DFT results

Task: estimate the MACE-MPA-0 (machine-learned potential) result for ZrGeSi2S8 (space group I-4).
Answer: volume per atom 19.7 Å³ per atom

Q: What does CHGNet 0.3.0 (machine-learned potential) give for L10 ZnPd (remark: doubtful: it relaxed to a cell whose proportions differ from the given one's by over 8%)?
A: The volume per atom is 14.5 Å³ per atom.
As measured, ZnPd (P4/mmm) has a volume of 14.06 Å³/atom (diffraction).